Formula & Space group & System & Theory & Mean atomic volume [Å3/atom] & measured \\
\hline
HfBr$_2$ & #225 & - & PBEsol & 23.1 & - \\
AgBiTe$_2$ & #166 & - & PBEsol & 28.1 & AgBiTe2 (P-3m1): volume 29.89 Å³/atom (diffraction) \\
body-centered cubic Rb & - & - & PW91 & 74.1 & volume 88.56 Å³/atom (90 K, diffraction) \\
ZB GaAs & - & - & PBEsol & 22.7 & volume 22.59 Å³/atom (diffraction) \\
ZnAl$_2$O$_4$ spinel & - & - & PET-OMat-S+D3(BJ) (machine-learned potential) & 9.6 & volume 9.46 Å³/atom (diffraction) \\
rutile SnO$_2$ & - & - & PBE & 12.5 & volume 11.97 Å³/atom (diffraction) \\
MgAu$_2$ & #227 & - & EAM (force field) & 18.7 & - \\
α-Al & - & +1.6% equibiaxial strain in (111) & r2SCAN & 16.3 & unstrained Al (Fm-3m): volume 16.60 Å³/atom (diffraction) \\
magnesite (MgCO$_3$) & #167 & +0.8% equibiaxial strain in (10$\bar{1}$0) & PET-MAD-S 1.6 (machine-learned potential) & 9.4 & unstrained MgCO3 (R-3c): volume 9.32 Å³/atom (diffraction) \\
VMoCSi & #156 & - & PBEsol & 11.7 & - \\
NbW & #221 & m/n superlattice, m = 1, n = 1 & r2SCAN & 16.8 & - \\
GaAlSb2 & R-3m & - & LDA & 22.8 & - \\
L21 ScCu$_2$In & - & - & LDA & 15.2 & volume 16.09 Å³/atom (diffraction) \\
TiAl3-type TaGa$_3$ & - & - & PBEsol & 15.4 & volume 16.05 Å³/atom (diffraction) \\
Cd3Se2Te & P-3m1 & - & PBEsol & 23.9 & - \\
NiB & #63 & under an applied pressure of 12 GPa & PBEsol & 7.5 & NiB (Cmcm) at ambient pressure: volume 8.02 Å³/atom (diffraction) \\
LaIrSi$_3$ & #107 & -2% equibiaxial strain in (001) & PBE & 17.8 & unstrained LaIrSi3 (I4mm): volume 17.99 Å³/atom (diffraction) \\
YGa2 & P6/mmm & - & PET-MAD-S 1.6 (machine-learned potential) & 20.7 & volume 21.10 Å³/atom (diffraction) \\
shandite-type Ni$_3$Sn$_2$S$_2$ & #166 & - & PET-OMat-S (machine-learned potential) & 16.6 & volume 16.19 Å³/atom (diffraction) \\
zinc-blende CdTe & F-43m & +3% biaxial strain in the (001) plane & LDA & 33.1 & unstrained CdTe (F-43m): volume 34.01 Å³/atom (diffraction) \\
Cd3HgTe4 & P-43m & - & PBEsol & 34.3 & - \\
LiZnN & #216 & - & PBEsol & 9.5 & volume 9.67 Å³/atom (diffraction) \\
L10 AuCu & - & +1.5% equibiaxial strain in (001) & PET-OMat-S (machine-learned potential) & 14.9 & unstrained AuCu (P4/mmm): volume 14.39 Å³/atom (diffraction) \\
Cs$_3$Br$_2$Cl & #164 & - & LDA & 34.0 & - \\
zinc-blende AlAs & #216 & +1.5% equibiaxial strain in (110) & CHGNet 0.3.0 (machine-learned potential) & 23.7 & unstrained AlAs (F-43m): volume 22.67 Å³/atom (diffraction) \\
Sc3In & Pm-3m & - & PET-OMAD-S (machine-learned potential) & 22.1 & Sc3In (P63/mmc): volume 23.13 Å³/atom (diffraction) \\
HgMgBi & #129 & - & PBEsol & 25.1 & - \\
LaZn & #221 & under an applied pressure of 2 GPa & LDA & 23.4 & LaZn (Pm-3m) at ambient pressure: volume 26.37 Å³/atom (diffraction) \\
ordered Ge$_{0.75}$Si$_{0.25}$ & #115 & -3% equibiaxial strain in (001) & GFN1-xTB (tight binding) & 23.0 & - \\
Li$_4$H$_3$I & #221 & - & PET-OMAD-S (machine-learned potential) & 15.7 & - \\
vacancy-ordered double perovskite Cs2SnCl6 & Fm-3m & - & PBEsol & 30.8 & volume 30.78 Å³/atom (diffraction) \\
CdHg3S4 & P-43m & - & Stillinger-Weber (force field) & 25.1 & - \\